C12H14Cl4N4O2Pt (P-1), at 1.5 GPa by LDA (remark: doubtful) → direction-averaged hole mass mh (harmonic mean) 4.535 m0
hexagonal WS2 (P-6m2, #187) by r²SCAN+rVV10 → direction-averaged hole mass mh (harmonic mean) 0.868 m0; vs experiment: WS2 (single layer, P63/mmc): hole mass = 0.4 m_e (monolayer, film, 110 K, ARPES)
trigonal RbMgIrCl6 (P312, #149) by optB88-vdW (remark: doubtful) → direction-averaged hole mass mh (harmonic mean) 3.304 m0
tetragonal CSe2 (P42/mnm, #136), at 2 GPa by HSE06 (remark: doubtful) → direction-averaged hole mass mh (harmonic mean) 0.553 m0
orthorhombic Cs2Li2ZrSe4 (C222, #21) by r²SCAN → direction-averaged hole mass mh (harmonic mean) 1.109 m0
monoclinic C4H4N8O2 (P21/c, #14), -2.4% uniaxial strain along [001] by rVV10 → direction-averaged hole mass mh (harmonic mean) 2.727 m0
C2N2O6S2 (C2/c) by rVV10 (remark: doubtful) → direction-averaged hole mass mh (harmonic mean) 7.732 m0
chalcopyrite-type CuPN2, +1.6% biaxial strain in the (100) plane, other dimensions held by TASK (remark: doubtful) → direction-averaged hole mass mh (harmonic mean) 2.489 m0